At the PBE level, hexagonal close-packed La (remark: without LO-TO splitting) shows a highest-frequency Γ mode without LO–TO splitting of 70 cm⁻¹.
At the PET-OMat-S (machine-learned potential) level, ordered Ge₀.₈Sn₀.₂ (space group No. 119) (remark: without LO-TO splitting) shows a highest-frequency Γ mode without LO–TO splitting of 262 cm⁻¹.
At the Stillinger-Weber (force field) level, a sheet of ordered Mo₀.₅W₀.₅S₂ (remark: without LO-TO splitting) shows a highest-frequency Γ mode without LO–TO splitting of 498 cm⁻¹.
At the MACE-MPA-0+D3(BJ) (machine-learned potential) level, GeSiO4 (space group Cmmm) (+2.25% shear strain between [001] and [100]) (remark: without LO-TO splitting) shows a highest-frequency Γ mode without LO–TO splitting of 879 cm⁻¹.
According to MACE-MPA-0 (machine-learned potential), δ-WN (space group P-6m2) (-0.75% uniaxial strain along [11-20]) (remark: without LO-TO splitting) has a highest-frequency Γ mode without LO–TO splitting of 581 cm⁻¹.
According to PET-OMat-S (machine-learned potential), TaNbRu5Ir (space group Pmm2) (remark: without LO-TO splitting) has a highest-frequency Γ mode without LO–TO splitting of 192 cm⁻¹.
At the PBEsol level, SC16 AlAs (remark: without LO-TO splitting) shows a highest-frequency Γ mode without LO–TO splitting of 345 cm⁻¹. As measured, AlAs (zinc blende, F-43m) has a highest zone-centre phonon of 363 cm⁻¹ (Raman).
According to MACE-MPA-0 (machine-learned potential), SnGe4Te5 (space group Cm) (remark: without LO-TO splitting) has a highest-frequency Γ mode without LO–TO splitting of 166 cm⁻¹.
At the PBEsol level, MgTiO₃ (space group No. 221) (pressure: 8 GPa) (remark: without LO-TO splitting) shows a highest-frequency Γ mode without LO–TO splitting of 697 cm⁻¹. Experimentally, MgTiO3 (R-3) at ambient pressure has a highest zone-centre phonon of 714 cm⁻¹ (powder, 293 K, Raman spectroscopy).
At the PBEsol level, cubic SrTiO3 (space group Pm-3m) (remark: without LO-TO splitting) shows a highest-frequency Γ mode without LO–TO splitting of 533 cm⁻¹. Experiment gives it a highest zone-centre phonon of 544 cm⁻¹ (cubic perovskite, single crystal, 300 K, infrared ellipsometry).
At the GFN1-xTB (tight binding) level, ordered Sn₀.₂₅Ge₀.₇₅ (space group No. 156) ([1-100], [11-20] shear strain component = +1.5%) (remark: without LO-TO splitting) shows a highest-frequency Γ mode without LO–TO splitting of 240 cm⁻¹.
According to LDA, GaP (space group F-43m) (on the lattice of GaAs) (remark: without LO-TO splitting) has a highest-frequency Γ mode without LO–TO splitting of 324 cm⁻¹. In the lab, unstrained GaP (F-43m) shows a highest zone-centre phonon of 364.2 cm⁻¹ (far-infrared ellipsometry).